DFT results

According to r2SCAN, HgZn2S2Te in P3m1, No. 156 has an electron effective mass m* of 0.09 m_0.
According to PBE, zinc blende cadmium selenide in F-43m, No. 216 ((001) biaxial strain, ε = +1%) has an electron effective mass m* of 0.06 m_0. When CdSe (F-43m) is measured, the electron mass is 0.119 m_e (film, doped, 10.5 nm, 4.2 K, cyclotron resonance).